Computed values

Calculations on Sr4Ag3Mn2O4S4 (Ibam) with r²SCAN yield an enthalpy of formation of -1.88 eV atom⁻¹.
With HSE06+D3, we obtain for LiGaW<sub>2</sub>O<sub>8</sub> (P2/c) a calculated band-gap energy of 4.82 eV.
Calculations on HfSi<sub>2</sub>O<sub>6</sub> (P4<sub>2</sub>/mnm) with DD-r2SCANH with spin-orbit coupling yield a calculated band-gap energy of 6.46 eV.
Calculations on Zr<sub>9</sub>C<sub>2</sub>N<sub>4</sub> (P-3c1) with r²SCAN yield a rigidity modulus of 100 GPa and an elastic modulus of 257 GPa.
Calculations on tetragonal Ta (P4<sub>2</sub>/mnm) with r²SCAN yield a rigidity modulus of 66 GPa and an elastic modulus of 178 GPa. In experiments on Ta (P42/mnm), the Young's modulus is 188 GPa (film, nanoindentation). In experiments on Ta (bcc, Im-3m), the shear modulus is 69.2 GPa (polycrystal, 298 K).
Calculations on Rh<sub>2</sub>NbGa (I4/mmm) with r²SCAN yield a r2SCAN resistivity of a square wire of width 8 nm at room temperature, including any spin-orbit correction of 24.4 μΩ·cm, a τ<sub>Drude</sub> (300 K, r2SCAN, SOC-corrected where applicable) of 14.3 fs, an electrical resistivity due to phonon scattering at 77 K in the Ziman approximation, using r2SCAN with any correction for spin-orbit interaction of 5.22 μΩ·cm, a r2SCAN plasma frequency of 3.25 eV, a (1/ρ)(dρ/dT) of the phonon-limited resistivity at room temperature in r2SCAN with any SOC correction of 0.359 % per K and a r2SCAN electrical resistivity anisotropy ratio (max/min, including any SOC correction) of 3.98.
Calculations on Ag<sub>2</sub>GaBSe<sub>4</sub> (I-4) with Meep, on r2SCAN with the gap of HSE06 yield a wire-grid polarizer extinction ratio at 193 nm of 30.1 dB and a WGP transmittance at 193 nm of 27 %.
With phonons at Γ and the response to a field (r2SCAN), we obtain for SiTeS (P2<sub>1</sub>/c) a low-frequency dielectric constant used as input to AMSET of 6.3 and a ħω_po of 46 meV.
With r2SCAN+rVV10, we obtain for Li₂HgGeO₄ (No. 121) a volume of 11.6 A^3/atom.
Calculations on D022 TiAl<sub>3</sub> (I4/mmm) with r²SCAN yield a volume of 15.6 A^3/atom.
Calculations on Ca2SiO4 (Imma) with r²SCAN yield an enthalpy of formation of -3.19 eV atom⁻¹. In the lab, Ca2SiO4 (phase not stated) shows a formation enthalpy of -2328.4 kJ/mol (298 K).
With HSE, we obtain for Bi<sub>2</sub>NiO<sub>6</sub> (P4<sub>2</sub>/mnm) a thermal-conductivity-weighted median phonon mean free path at room temperature from HSE06 BTE calculations of 56.6 nm and a Γ<sub>4ph</sub>/Γ<sub>total</sub> of heat-carrying modes (300 K, BTE, HSE06) of 4.7 %.
With LAK, we obtain for Ga<sub>2</sub>SnTe (I-42d) a calculated E<sub>g</sub>,dir − E<sub>g</sub> (LAK) of 0.00 eV.
Calculations on the (111) face of Li<sub>2</sub>SrBi<sub>2</sub> (P4/nmm) with r²SCAN yield a specific surface energy of 0.54 J/m².
Calculations on Bi<sub>2</sub>Mg<sub>4</sub>O<sub>9</sub> (P-3c1) with r²SCAN yield an enthalpy of formation of -2.04 eV atom⁻¹.
With r2SCAN+rVV10, we obtain for stannite-type Cu<sub>2</sub>CdGeTe<sub>4</sub> a κ<sub>lat</sub> along the a axis at room temperature from the phonon Boltzmann equation in r2SCAN of 5.54 W/m-K, a κ<sub>L</sub> along b at room temperature (r2SCAN, phonon BTE) of 5.54 W/m-K, a c-axis κ<sub>lat</sub> at room temperature from first-principles Boltzmann transport (r²SCAN) of 4.33 W/m-K, a Λ<sub>50</sub> at room temperature (phonon BTE, r2SCAN) of 100.5 nm, a κ<sub>L</sub> (avg., isotopically pure, 300 K, r2SCAN-BTE) of 5.21 W/m-K and a 4ph share of heat-carrying phonon scattering at room temperature in vdW-corrected r2SCAN of 18 %.
With r2SCAN+U, we obtain for GdCrTeO<sub>6</sub> (P-31c) a MFP above which phonons contribute half of κ<sub>L</sub> at room temperature from the Boltzmann transport equation with r²SCAN+U of 38.2 nm and a Γ<sub>4ph</sub>/Γ<sub>total</sub> of heat-carrying phonons at room temperature (r2SCAN+U, BTE) of 3.9 %.
With r²SCAN, we obtain for the (10-10) face of Zr<sub>5</sub>CoSb<sub>3</sub> (P6<sub>3</sub>/mcm) a vacuum work function of 4.17 eV.
Calculations on the (11-1) face of Cu<sub>2</sub>B<sub>2</sub>Se<sub>3</sub>S (C2) (alternative slab cut) with r²SCAN yield a specific surface energy of 0.33 J/m².
Calculations on the (103) surface of TiTcSn4 (I4/mcm) with r²SCAN yield a vacuum work function of 4.06 eV.
Calculations on TbCrO4 (I41/a) with r2SCAN+U yield a ρ of 6.43 g/cm³ and a ΔE vs. competing phases of 10 meV/atom.
Calculations on Y<sub>4</sub>SbSe<sub>3</sub> (I4/mmm) (wavelength: 633, thickness: 10) with PBEsol, for the best-conducting or the mean polarisation yield an energy of the lowest-lying plasmon mode for the most conducting or the mean polarization of 1.81 eV.
With linear response in r2SCAN, we obtain for Ag<sub>3</sub>Al<sub>5</sub> (R3m) (spin-orbit: if heavy) an EPC constant λ of 0.34.
Calculations on ZrCuSiAs-type LaZnAsO with HSE yield a calculated band-gap energy of 1.32 eV. Experimentally, LaZnAsO (P4/nmm) has a band gap of 1.5 eV (tetragonal ZrCuSiAs-type, quoted from earlier work).